First-principles data

Ru4Cu3Al3 (space group C2/m)
functional: r2SCAN
atomic volume: 12.9 Å3/atom

In3AlGa2Zn3O12 (space group Cm, #8)
functional: PBE
remark: doubtful: it includes the strain energy of another functional's geometry
ΔE_mix vs. R3m InGaZnO4 and R3m InAlZnO4: -3.764 meV per atom

Li3Zr2Ir3B (space group R3m, #160), C replacing B, sublattice concentration 1/4
functional: PBE
remark: doubtful: it includes the strain energy of another functional's geometry
energy of substitution: 0.94 eV

ordered Ge0.5Si0.5O2(110) surface (space group C2221, #20), 14.9-Å-thick slab
functional: rSCAN
electron affinity (EA): 3.77 eV

Ti4NbN5(100) surface (space group I4/m, #87), 13.5-Å-thick slab
functional: PBE
work function: 2.95 eV

RuCoNiAl(110) surface (space group F-43m, #216), 4.1-Å-thick slab
functional: PBEsol
magnetic moment: 0.64 Bohr magnetons per atom

Cu(111) surface (space group Fm-3m, #225), 16.5-Å-thick slab
functional: PBEsol
average nearest-neighbour interatomic distance: 2.511 Å
film thickness t from the outermost nuclear positions: 14.35 Å
shortest nearest-neighbor distance: 2.507 Å

tetrataenite (NiFe), (101) surface plane, 8.2-Å-thick slab
functional: r2SCAN
remark: doubtful: it includes the strain energy of another functional's geometry
specific surface energy: 2.33 J/m²

Rh3Cu2Pd (space group P-62m, #189)
functional: PET-OMat-S (machine-learned potential)
bulk modulus: 188 GPa

Ge2CSi7 (space group P1, #1)
functional: GFN1-xTB (tight binding)
atomic volume: 19.8 Å3/atom

AgIn(11-20) surface (space group P-6m2, #187), 9.7-Å-thick slab
functional: PBE
specific surface energy: 0.39 J/m²

ordered Ga0.6Al0.4Sb (space group I-4m2, #119)
functional: MACE-MPA-0+D3(BJ) (machine-learned potential)
formation energy: -0.10 eV/atom

BaCuGaP2 (space group I-4m2), neutral Cu vacancy, 25-atom cell, from the pure elements
functional: PET-MAD-S 1.6 (machine-learned potential)
formation energy E_f: 0.30 eV

ordered PbS0.5Se0.5(10-10) surface (space group R-3m, #166), 3.7-Å-thick slab
functional: PBE
ionization potential: 4.30 eV

L12 Fe3Ga (space group Pm-3m)
functional: r2SCAN
electronic density of states near the Fermi level (within about 0.4 eV): 0.392 states/eV per atom
near-EF spin polarization: -45.54 %
highest spin magnetic moment among all atomic sites: 2.530 μ_B
measured: Fe3Ga (Fm-3m): ordered moment = 2.5 μB (for Fe)

KNa2Cl3 (space group Immm, #71)
functional: PET-OMat-S (machine-learned potential)
bulk modulus: 20 GPa